Simulation summary

| crystal | symmetry | case | experimental value | theory | remark | result |
|---|---|---|---|---|---|---|
| SrCaCd2O4 | I4/mmm | - | - | AM05 | - | average DOS within approximately ±0.2 eV of the Fermi level 0.091 states/eV per atom |
| quaternary Heusler CrFeCoGe | F-43m | - | - | PBEsol+SOC | - | average DOS within approximately ±0.2 eV of the Fermi level 0.740 states/eV per atom; max. atomic spin moment m_s 1.690 Bohr magnetons; magnitude of the largest atomic orbital magnetic moment 0.029 Bohr magnetons |
| Ta₇Ge | Pm3̄, No. 200 | - | - | MS-PBEl | - | average DOS within approximately ±0.2 eV of the Fermi level 0.763 states/eV per atom |
| Ni₂PdSi₂ | I4/mmm, No. 139 | at a pressure of 6 GPa | - | rSCAN | - | average DOS within approximately ±0.2 eV of the Fermi level 0.548 states/eV per atom |
| In₄Fe | Im3̄m, No. 229 | - | - | PBEsol+SOC | doubtful | average DOS within approximately ±0.2 eV of the Fermi level 0.414 states/eV per atom |
| CdZn₂Y₂ | P4/mbm, No. 127 | constrained to the Y₂Zn₂In lattice | - | vdW-DF-cx | doubtful | average DOS within approximately ±0.2 eV of the Fermi level 1.074 states/eV per atom |
| L12 PtNi3 | Pm-3m | +2% biaxial strain in the (111) plane | - | TM | - | average DOS within approximately ±0.2 eV of the Fermi level 1.380 states/eV per atom; average v_F 2.665 10⁵ m/s; spin polarization near E_F -70.80 %; max. atomic spin moment m_s 0.778 Bohr magnetons; elastic strain energy 12.08 meV atom⁻¹; average in-plane stress (tensile positive) 8.634 GPa |
| RuNb₇ | Im3̄m, No. 229 | [001] axis strained by +4.5%, remaining dimensions unchanged | - | vdW-DF2 | - | average DOS within approximately ±0.2 eV of the Fermi level 1.093 states/eV per atom |
| PuSb | Fm-3m | +0.75% biaxial strain in the (001) plane | unstrained PuSb (Fm-3m): ordered moment = 0.75 μB (single crystal, for Pu, neutron diffraction) | r²SCAN | - | average DOS within approximately ±0.2 eV of the Fermi level 2.608 states/eV per atom; average v_F 1.072 10⁵ m/s; spin polarization near E_F 96.27 %; max. atomic spin moment m_s 4.990 Bohr magnetons; elastic strain energy 1.711 meV atom⁻¹; average in-plane stress (tensile positive) 1.070 GPa |
| Y₄SSe₅ | C2/m, No. 12 | constrained to the Sc₄SSe₅ lattice | - | AM05 | - | average DOS within approximately ±0.2 eV of the Fermi level 0.174 states/eV per atom |
| TaS2 | R-3m | - | - | MGGAC | - | average DOS within approximately ±0.2 eV of the Fermi level 0.500 states/eV per atom; average v_F 5.328 10⁵ m/s |
| Cu2CrGeSe4 | I-42m | -1.5% biaxial strain in the (001) plane | - | r²SCAN | - | average DOS within approximately ±0.2 eV of the Fermi level 0.405 states/eV per atom; spin polarization near E_F 90.43 %; max. atomic spin moment m_s 3.712 Bohr magnetons |
| 3R-NbS2 | R3m | at 1 GPa | - | HSE06+D3(BJ) | - | average DOS within approximately ±0.2 eV of the Fermi level 0.654 states/eV per atom; average v_F 3.213 10⁵ m/s |
| InCo₂Ge | Fm3̄m, No. 225 | - | - | PBEsol | - | average DOS within approximately ±0.2 eV of the Fermi level 0.445 states/eV per atom; average v_F 4.577 10⁵ m/s; spin polarization near E_F 18.78 %; G_VRH 14.45 GPa; Hill-averaged Young's modulus 42.10 GPa; C11 229.6 GPa |
| CuSr₂O₃ | Immm, No. 71 | biaxially strained by +3% in the (100) plane, cell otherwise fixed | - | PBEsol | - | average DOS within approximately ±0.2 eV of the Fermi level 0.125 states/eV per atom; elastic strain energy 21.20 meV atom⁻¹; average in-plane stress (tensile positive) 7.717 GPa |
| AuFe | Pm3̄m, No. 221 | - | AuFe (P4/mmm): ordered moment = 2.5 μB (film, for Fe) | LDA | not the ground state | average DOS within approximately ±0.2 eV of the Fermi level 1.672 states/eV per atom; spin polarization near E_F -82.01 %; max. atomic spin moment m_s 2.894 Bohr magnetons |
| GaNi₃Pd₄ | I4/mmm, No. 139 | - | - | MS-PBEl | - | average DOS within approximately ±0.2 eV of the Fermi level 0.886 states/eV per atom; spin polarization near E_F -73.76 %; max. atomic spin moment m_s 0.946 Bohr magnetons |
| Ag₃Co | Pm3̄m, No. 221 | - | - | PBEsol | - | average DOS within approximately ±0.2 eV of the Fermi level 1.486 states/eV per atom; G_VRH 38.32 GPa; Hill-averaged Young's modulus 104.7 GPa; C11 155.2 GPa; C12 118.2 GPa; C44 62.14 GPa |
| LaAu2Zn2 | I4/mmm | - | - | PBEsol | - | average DOS within approximately ±0.2 eV of the Fermi level 0.564 states/eV per atom |
| Sn₂PSe₂ | R3̄m, No. 166 | [112̄0] axis strained by +1.6%, remaining dimensions unchanged | - | r2SCAN+D3(BJ) | - | average DOS within approximately ±0.2 eV of the Fermi level 0.217 states/eV per atom; elastic strain energy 2.201 meV atom⁻¹; uniaxial normal stress (compression negative) 1.736 GPa |
| Ta2ReS4Se2 | P3m1 | - | - | LDA | - | average DOS within approximately ±0.2 eV of the Fermi level 0.767 states/eV per atom; max. atomic spin moment m_s 0.000 Bohr magnetons; spin polarization near E_F 5.97 % |
| RuBaO₃ | P6₃mc, No. 186 | (101̄0) in-plane biaxial strain of +3% | - | r²SCAN | - | average DOS within approximately ±0.2 eV of the Fermi level 0.648 states/eV per atom; elastic strain energy 13.69 meV atom⁻¹; average in-plane stress (tensile positive) 5.191 GPa |
| CuFr₂Cl₅ | P4/mmm, No. 123 | (001) in-plane biaxial strain of +1.5% | - | MS0 | - | average DOS within approximately ±0.2 eV of the Fermi level 0.353 states/eV per atom; spin polarization near E_F 68.50 % |
| Pd₂TaMg | Cmmm, No. 65 | - | - | HSE06 | - | average DOS within approximately ±0.2 eV of the Fermi level 0.385 states/eV per atom |